Computed values

Q: What does DFT (PBEsol) give for Ca4Sc4Ga2O13 [I-42m]?
A: The atomic volume is 17.0 A^3/atom.

Q: What does optPBE-vdW give for NiAs-type NbS [P63/mmc]?
A: The atomic volume is 15.9 A^3/atom.
In the lab, it shows a volume of 15.42 Å³/atom (diffraction).

Q: What does PET-OMat-S (machine-learned potential) give for In5As3SO2 [Pmm2, no. 25] (+0.8% uniaxial strain along [100])?
A: The atomic volume is 27.4 A^3/atom.

Q: What does DFT (LDA) give for SrCaAg4 [Cm]?
A: The atomic volume is 22.4 A^3/atom.